[PBE+D3] 2H-tin(IV) sulfide (#164), biaxial ε∥ = +1%, (0001) plane: volume per atom = 23.6 Å³/atom
[PET-MAD-S 1.6 (machine-learned potential)] normal spinel magnesium gallate: volume per atom = 10.4 Å³/atom
[SevenNet-0 (machine-learned potential)] B₂NP (#122), biaxial ε∥ = +0.5%, (110) plane: volume per atom = 8.5 Å³/atom
[DFT-PBE] palladium ditelluride (PdTe₂) (#164): volume per atom = 25.3 Å³/atom [measured: volume 23.90 Å³/atom (113 K, diffraction)]
[PET-OMAD-S (machine-learned potential)] NiSe2 (Pa-3): volume per atom = 16.5 Å³/atom [measured: volume 17.65 Å³/atom (diffraction)]
[EAM (force field)] sodium (Na) (#229), biaxial ε∥ = -0.5%, (110) plane: volume per atom = 39.2 Å³/atom [measured: unstrained Na (Im-3m): volume 39.49 Å³/atom (293 K, diffraction)]
[DFT (LDA)] Heusler TiCu₂In: volume per atom = 14.2 Å³/atom [measured: volume 15.05 Å³/atom (diffraction)]
[MS2] Tc (Fm-3m): volume per atom = 14.2 Å³/atom [measured: Tc (P63/mmc): volume 14.30 Å³/atom (diffraction)]
[DFT-r2SCAN] L11 PtCu (R-3m): volume per atom = 13.6 Å³/atom
[DFT-PBE] AlB2-type MgB2 (P6/mmm), -1.6% biaxial strain in the (11-20) plane: volume per atom = 9.3 Å³/atom [measured: unstrained MgB2 (P6/mmm): volume 9.68 Å³/atom (diffraction)]
[DFT-r2SCAN] WVC₂ (#160): volume per atom = 12.1 Å³/atom
[GFN1-xTB (tight binding)] 2H-silicon carbide (#186), biaxial ε∥ = +4.5%, (101̄0) plane: volume per atom = 12.1 Å³/atom [measured: unstrained SiC (P63mc): volume 10.34 Å³/atom (diffraction)]
[DFT-PBEsol] A15 V3Sn (Pm-3n): volume per atom = 14.7 Å³/atom [measured: volume 15.39 Å³/atom (diffraction)]
[DFT-PBEsol] hcp lutetium: volume per atom = 27.5 Å³/atom [measured: volume 29.69 Å³/atom (diffraction)]
[PET-OMAD-S (machine-learned potential)] B1 titanium monocarbide, biaxial ε∥ = +0.8%, (110) plane: volume per atom = 10.0 Å³/atom [measured: unstrained TiC (Fm-3m): volume 10.13 Å³/atom (diffraction)]
[PET-OMat-S+D3(BJ) (machine-learned potential)] brucite MgH2O2 (P-3m1): volume per atom = 7.9 Å³/atom [measured: volume 8.20 Å³/atom (diffraction)]
[DFT-PBE] rock-salt SrSe (Fm-3m): volume per atom = 31.2 Å³/atom [measured: volume 30.23 Å³/atom (diffraction)]
[PET-OMat-S (machine-learned potential)] antifluorite sodium telluride, pressure: 2 GPa: volume per atom = 30.1 Å³/atom [measured: Na2Te (Fm-3m) at ambient pressure: volume 32.60 Å³/atom (diffraction)]
[DFT-PBEsol] tetragonal platinum monosulfide, biaxial ε∥ = -3%, (001) plane: volume per atom = 17.6 Å³/atom [measured: unstrained PtS (P42/mmc): volume 18.36 Å³/atom (diffraction)]
[PET-OMAD-S (machine-learned potential)] In₂AlAs₃ (#156): volume per atom = 26.4 Å³/atom
[PET-OMAD-S (machine-learned potential)] half-Heusler LiInGe: volume per atom = 20.7 Å³/atom
[DFT-PBE] pyrite copper disulfide: volume per atom = 16.4 Å³/atom [measured: volume 16.17 Å³/atom (diffraction)]
[DFT-PBEsol] cesium auride (CsAu) (#221), biaxial ε∥ = +1.6%, (110) plane: volume per atom = 36.5 Å³/atom [measured: unstrained CsAu (Pm-3m): volume 38.60 Å³/atom (293 K, diffraction)]
[DFT (LDA)] anatase hafnium dioxide: volume per atom = 13.6 Å³/atom [measured: HfO2 (P21/c): volume 11.53 Å³/atom (diffraction)]